DFT results

| formula | symmetry | theory | average volume per atom [Å³/atom] | measured |
|---|---|---|---|---|
| MgCo4O5 | I-4 | MACE-MPA-0 (machine-learned potential) | 12.2 | - |
| SnO2 | P6422 | PET-OMat-S (machine-learned potential) | 23.2 | SnO2 (P42/mnm): volume = 11.97 Å³/atom (diffraction) |